[r2SCAN] Hf2IrAl3 [P21/m]: V/N = 17.6 Å^3/atom
[r²SCAN+U] Ag3VO4 [P-43n]: V/N = 14.2 Å^3/atom [measured: Ag3VO4 (C2/c): volume 14.58 Å³/atom (100 K, diffraction)]
[r2SCAN] In6Ga [Pbcm]: V/N = 25.4 Å^3/atom
[r²SCAN+rVV10] Sc3As2S [Immm]: V/N = 19.4 Å^3/atom
[r2SCAN] chalcopyrite BeCN2 [I-42d]: V/N = 6.1 Å^3/atom
[r²SCAN+rVV10] AcSbTe [P4/nmm]: V/N = 33.8 Å^3/atom
[r2SCAN] La2YMg2 [I4/mmm]: V/N = 31.4 Å^3/atom
[rev-vdW-DF2] RbBi(CO3)2 [P21]: V/N = 14.3 Å^3/atom
[HSE06] PtGeSe [Pca21]: V/N = 18.3 Å^3/atom [measured: volume 18.24 Å³/atom (diffraction)]
[r²SCAN+D4] Si6As8Se3 [P31m]: V/N = 24.9 Å^3/atom
[r2SCAN] Mn4FeAl5Si5 [I4mm]: V/N = 11.9 Å^3/atom
[r²SCAN+rVV10] TlPbF3 [R3m]: V/N = 20.2 Å^3/atom
[r2SCAN] TiNbB4 [P6/mmm]: V/N = 8.9 Å^3/atom
[r²SCAN+rVV10] Cu2Sb2Se3 [P21/m]: V/N = 24.6 Å^3/atom
[r2SCAN] Al2O [Fm-3m]: V/N = 15.2 Å^3/atom
[r2SCAN] ZnBe4S5 [I-4]: V/N = 15.3 Å^3/atom
[PBE0] LuZn2Hf2F15 [R3c]: V/N = 16.7 Å^3/atom
[r²SCAN+rVV10] LiBi3 [P4/mmm]: V/N = 28.6 Å^3/atom
[r²SCAN+rVV10] NF3 [I-43d]: V/N = 14.1 Å^3/atom
[r2SCAN] FeNi2Zn [P4/mmm]: V/N = 11.4 Å^3/atom
[r2SCAN] CaCoIr3Sn2Sb10 [P1]: V/N = 23.7 Å^3/atom
[r2SCAN] orthorhombic CaTiO3 [Pnma]: V/N = 11.1 Å^3/atom [measured: volume 11.17 Å³/atom (298 K, diffraction)]
[r2SCAN] Mn2BiTe [I4/mmm]: V/N = 31.3 Å^3/atom
[r2SCAN] TiNb3 [R-3m]: V/N = 17.8 Å^3/atom
[HSE06+D3] CsAg2As [I41/amd]: V/N = 33.4 Å^3/atom
[r²SCANh] ThWO5 [P-1]: V/N = 13.5 Å^3/atom
[r2SCAN] Ba4NiFeRe2O12 [R-3m]: V/N = 13.1 Å^3/atom
[HSE06] CaGe3Se4 [R3]: V/N = 25.6 Å^3/atom
[r²SCAN+rVV10] PbSe [I41/amd]: V/N = 28.9 Å^3/atom [measured: PbSe (Fm-3m): volume 28.45 Å³/atom (120 K, diffraction)]
[r²SCAN+rVV10] Lu2HfS5 [C2/m]: V/N = 23.8 Å^3/atom
[r²SCANh] GeWO4 [P213]: V/N = 16.1 Å^3/atom
[r2SCAN] ZnMoO4 [P2/c]: V/N = 10.9 Å^3/atom [measured: ZnMoO4 (P-1): volume 14.27 Å³/atom (diffraction)]